First-principles data

Q: What does r2SCAN give for AlGaB4N6 (Pm) (2 + 2 superlattice)?
A: The V/N is 8 A^3/atom.

Task: estimate the LDA result for a two-dimensional crystal of ZrTe$_{2}$ (remark: doubtful: it includes the strain energy of another functional's geometry).
Answer: enthalpy of formation -0.8 eV/atom

Q: What does PBE+D3(BJ) give for a two-dimensional crystal of ordered In$_{0.5}$Ga$_{0.5}$O (two layers, parallel, O over O)?
A: The bilayer E$_{bind}$ per unit area is 0.210 J/m².

Q: What does LDA give for ordered GeS$_{0.5}$Se$_{0.5}$ (Cm, no. 8) (remark: doubtful: the gap is so narrow that the bands may be inverted)?
A: The reciprocal of the direction-averaged inverse hole effective mass is 0.269 m_0.

Q: What does LDA give for TiMoN2 (P-6m2)?
A: The electronic density of states near the Fermi level (within about 0.4 eV) is 0.341 states/eV per atom.

Q: What does WC give for α-Al?
A: The electronic density of states near the Fermi level (within about 0.4 eV) is 0.385 states/eV per atom, the direction-averaged Drude plasma frequency is 12.42 eV and the mean ρ$_{0}$ × λ over crystal directions is 5.032 10⁻¹⁶ Ω m².
As measured, it has a plasma energy of 14.76 eV (Drude fit to measurements, epsilon infinity taken as 1) and a product of resistivity and mean free path of 7.6 10⁻¹⁶ Ω m² (single crystal, by Fuchs' model, residual resistivity against thickness).

Task: estimate the PET-MAD-S 1.6 (machine-learned potential) result for Cd3ZnS2TeSe (Pm) (1 + 1 superlattice).
Answer: enthalpy of formation -0.8 eV/atom

Task: estimate the rev-vdW-DF2 result for a two-dimensional structure of GeBiSbTe4 (2L, θ = 180°, Te aligned over a deeper Te atom).
Answer: cell length a 4.281 Å, mean nearest-neighbour (NN) spacing 3.005 Å, thickness excluding van der Waals radii 25.38 Å and center-to-center interlayer distance 14.16 Å

Q: What does RPBE give for NbTiZrN$_{3}$ (P3m1, no. 156)?
A: The calculated energy band gap is 0.0 eV.

Q: What does WC give for Ag2In5Sn (P4mm)?
A: The calculated energy band gap is 0.0 eV.

Task: estimate the PBEsol result for ZrTi2VGe4 (Pmmm).
Answer: mass density 6.889 g/cc, mean nearest-neighbour (NN) spacing 2.598 Å, cell length a 3.671 Å, lattice parameter b 4.606 Å, unit-cell parameter c 7.532 Å and average distance between Ge and its 12 nearest neighbours 2.850 Å

Q: What does r2SCAN give for chalcopyrite GaCuS$_{2}$?
A: The reciprocal of the direction-averaged inverse hole effective mass is 0.428 m_0.
In the lab, it shows a hole mass of 0.69 m_e (single crystal, Hall-effect analysis).

Q: What does LDA give for a two-dimensional crystal of BiSbS$_{3}$ (two layers, turned 180°, S over Bi) (remark: doubtful)?
A: The electron affinity χ is 5.4 eV.

Q: What does MACE-MPA-0 (machine-learned potential) give for NiAs-type BiNi (P6$_{3}$/mmc, no. 194)?
A: The enthalpy of formation is 0.0 eV/atom.
Measurements on BiNi (P63/mmc) find a formation enthalpy of -7.8 kJ/mol.

Q: What does r2SCAN give for ordered LaBr$_{1.5}$Cl$_{1.5}$ (P-3, no. 147) (2 + 2 superlattice)?
A: The mass density is 4.420 g/cc, the mean nearest-neighbour (NN) spacing is 2.985 Å, the cell length a is 7.798 Å, the unit-cell parameter c is 8.903 Å, the average distance between Br and its 3 nearest neighbours is 3.114 Å and the average distance between Cl and its 3 nearest neighbours is 2.982 Å.

Q: What does r2SCAN give for BaPBr (Cc) (remark: doubtful: it includes the strain energy of another functional's geometry)?
A: The enthalpy of formation is -1.1 eV/atom.

Task: estimate the HSE06 result for a two-dimensional crystal of Cr$_{2}$Se$_{2}$Te (two layers, turned 180°, Te over Cr).
Answer: highest spin moment of any atom 3.355 μ_B

Task: estimate the PBE+D3 result for GaLiSeS (P2/m, no. 10) (1 + 1 superlattice).
Answer: m$_{e}$* 0.51 m_0

Task: estimate the PET-OMat-S (machine-learned potential) result for Mo$_{4}$Nb$_{2}$WNi (P4/nmm, no. 129) (2 + 2 superlattice).
Answer: enthalpy of formation 0.1 eV/atom

Task: estimate the GFN1-xTB (tight binding) result for ordered W$_{0.5}$Mo$_{0.5}$SeS (P-6m2, no. 187) (4 + 4 superlattice) (remark: doubtful).
Answer: m$_{e}$* 0.96 m_0

Q: What does rSCAN give for a sheet of WSSe (two layers, parallel, S over a hollow) (remark: doubtful)?
A: The electron affinity χ is 3.4 eV.

Q: What does PET-OMat-S (machine-learned potential) give for SrCaFe2O4 (P4/mmm) (2 + 2 superlattice)?
A: The V/N is 14 A^3/atom.

Task: estimate the PBE+D3 result for a two-dimensional crystal of SnTe$_{2}$ (two layers, parallel, Te over a deeper Te) (remark: doubtful).
Answer: electronic density of states near the Fermi level (within about 0.2 eV) 0.474 states/eV per atom

Q: What does PET-OMat-S (machine-learned potential) give for NiPtCoFe (Pmmm, no. 47)?
A: The V/N is 12 A^3/atom.